Computed values

crystal	space group	case	functional	remark	result	lab value
Ba2BiTaO6	R-3	-1% biaxial strain in the (0001) plane	GGA-PBEsol	-	directional harmonic mean hole mass ⟨1/mh*⟩⁻¹ 0.395 mₑ; ΔE vs. the undeformed cell 2.416 meV/atom; direction-averaged in-plane stress σip (positive for tension) -2.305 GPa	-
tetragonal LaPdAl3	I4mm, No. 107	-	r²SCAN	-	lowest zone-center optical phonon frequency (negative if imaginary) 92.44 cm^-1	-
tetragonal YSc2InN4	P4mm, No. 99	-2.25% biaxial strain parallel to (001), zero out-of-plane strain	GGA-PBEsol	-	lowest zone-center optical phonon frequency (negative if imaginary) 111.8 cm^-1	-
tetragonal SrGdCuO4	I4mm, No. 107	-	GGA-PBEsol	-	V/N 12.3 A^3/atom	-
trigonal LaSc2N3	P-3m1, No. 164	-	PET-OMAD-S (machine-learned potential)	-	arithmetic mean of the Voigt and Reuss shear moduli 77.34 GPa; Young's modulus E in the Hill approximation 199.4 GPa; c11 226.9 GPa; c12 109.7 GPa; c13 108.7 GPa; c33 328.3 GPa	-
tetragonal ordered SrHf0.5Zr0.5O3	P4/m, No. 83	-	r2SCANh	-	theoretical E_gap 4.81 eV	-
orthorhombic ordered Ge0.25Si0.75O2	Immm, No. 71	-	PET-OMat-S (machine-learned potential)	-	lowest zone-center optical phonon frequency (negative if imaginary) 183.2 cm^-1	-
rhombohedral KO3Br	R3m, No. 160	biaxial ε∥ = -3%, (0001) plane	GGA-PBE	doubtful	CBM effective mass 0.97 mₑ	-
rhombohedral Co3NiSi4	R3, No. 146	P = 3 GPa	DFT-LDA	-	V/N 10.3 A^3/atom	-
Ruddlesden-Popper distrontium titanate	-	uniaxially strained by +1% along [100]	DFT-LDA	-	V/N 13.0 A^3/atom	unstrained Sr2TiO4 (I4/mmm): volume = 13.58 Å³/atom (diffraction)
orthorhombic ZnTeO4	Pnma, No. 62	-	GGA-PBE	-	density ρ 5.048 g/cm^3; avg. NN distance rNN 1.883 Å; lattice parameter a 9.749 Å; length of lattice vector b 6.798 Å; lattice parameter c 5.103 Å	-
rhombohedral ordered CsCl0.5I0.5	R-3m, No. 166	-	r²SCAN	-	V/N 50.3 A^3/atom	-
marcasite-type ruthenium diarsenide	Pnnm, No. 58	uniaxially strained by +1% along [010]	HSE06@PBE	doubtful: the k-points may have missed a band edge, or a crossing of bands	theoretical E_gap 1.06 eV	unstrained RuAs2 (Pnnm): band gap = 0.8 eV
monoclinic ordered Zr0.5Ti0.5H2	C2/m, No. 12	biaxial ε∥ = -3%, (001) plane	TPSS	doubtful: it includes the strain energy of another functional's geometry	ΔE vs. the undeformed cell 4.452 meV/atom	-
rhombohedral carbon	R-3, No. 148	-	GGA-PBE	-	energy relative to the diamond cubic phase 821.0 meV/atom	-
IrMnCoSi	F-43m	-	r²SCAN	-	theoretical E_gap 0.00 eV	-
trigonal ordered Hf0.5Zr0.5N	P-3m1, No. 164	-	GGA-PBE	doubtful: it includes the strain energy of another functional's geometry	ΔEf -1.92 eV atom⁻¹	-
orthorhombic ordered Sr0.5Ba0.5ZrO3	Pmm2, No. 25	-	MACE-MPA-0 (machine-learned potential)	-	V/N 15.1 A^3/atom	-
trigonal ordered MoS0.75Te1.25	P3m1, No. 156	-	rVV10	-	V/N 23.2 A^3/atom	-
InAlPAs	P3m1	+1% biaxial strain in the (0001) plane, other dimensions held	GFN1-xTB (tight binding)	-	ΔE vs. the undeformed cell 2.098 meV/atom; direction-averaged in-plane stress σip (positive for tension) 1.450 GPa	-
Zn3V2O8	Cmce	+0.8% biaxial strain in the (100) plane	GGA-PBE	-	directional harmonic mean hole mass ⟨1/mh*⟩⁻¹ 1.550 mₑ; ΔE vs. the undeformed cell 0.782 meV/atom; direction-averaged in-plane stress σip (positive for tension) 1.593 GPa	-
spinel ZnIn2O4	Fd-3m	-	DFT-LDA	-	ΔEf -1.81 eV atom⁻¹	-
rhombohedral Hf2ZrS6	R-3, No. 148	biaxial ε∥ = -1%, (0001) plane	PBE+D3(BJ)	-	lattice parameter a 6.190 Å; lattice parameter c 17.29 Å; density ρ 5.562 g/cm^3; avg. NN distance rNN 2.531 Å; shortest center-to-vertex distance in the Zr coordination polyhedron 2.549 Å; distance from zirconium to the furthest atom in its first coordination sphere 2.549 Å	-
monoclinic GaAl5As6	Cm, No. 8	-	r²SCAN	-	directional harmonic mean hole mass ⟨1/mh*⟩⁻¹ 0.242 mₑ	-